vdW-DF3-opt2 predicts that tetragonal Ca2Ti2O5 [#123] has an average volume per atom of 12 Å3/atom. Stillinger-Weber (force field) gives rhombohedral CdHg2S2Se [#160] an average volume per atom of 26 Å3/atom. PET-OMat-S (machine-learned potential) predicts that Fe5Sn2Si [Cmmm] (+1.5% uniaxial strain along [010]) (remark: not the ground state) has an average volume per atom of 14 Å3/atom. DFT-LDA gives cubic Co3Ge [#221] (remark: doubtful) an average volume per atom of 10 Å3/atom. PET-OMat-S (machine-learned potential) gives SrCoInO6 [P-31c] an average volume per atom of 14 Å3/atom. PET-OMat-S+D3(BJ) (machine-learned potential) predicts that stibnite Sb2S3 [Pnma] has an average volume per atom of 23 Å3/atom. Experimentally, Sb2S3 (Pnma) has a volume of 24.36 Å³/atom (diffraction). Stillinger-Weber (force field) predicts that zinc-blende CdSe ([111] axis strained uniaxially by +1.5%) has an average volume per atom of 28 Å3/atom. Experiment gives unstrained CdSe (P63mc) a volume of 28.05 Å³/atom (diffraction). PET-OMat-S (machine-learned potential) gives rhombohedral Sc4Ag2MgAl [#166] an average volume per atom of 21 Å3/atom. optPBE-vdW gives tetragonal FeCo2Sn [#123] ((001) plane strained biaxially by +0.8%) an average volume per atom of 14 Å3/atom. EAM (force field) gives orthorhombic FeCoPtPd [#47] an average volume per atom of 13 Å3/atom. GGA-PBEsol predicts that orthorhombic Nb2Ni [#69] has an average volume per atom of 15 Å3/atom. GGA-PBEsol gives monoclinic AgAuGa2Se4 [#5] an average volume per atom of 24 Å3/atom. r2SCAN+D3(BJ)+SOC gives orthorhombic NbPdSi [#62] ([100] axis strained uniaxially by +2%) an average volume per atom of 15 Å3/atom. r²SCAN predicts that monoclinic AgPbBi2Te4 [#10] (under 2 GPa pressure) has an average volume per atom of 31 Å3/atom. CHGNet 0.3.0 (machine-learned potential) gives rhombohedral PbMoF6 [#148] an average volume per atom of 18 Å3/atom. r²SCAN predicts that TaCoCu2 [Pmmn] has an average volume per atom of 13 Å3/atom.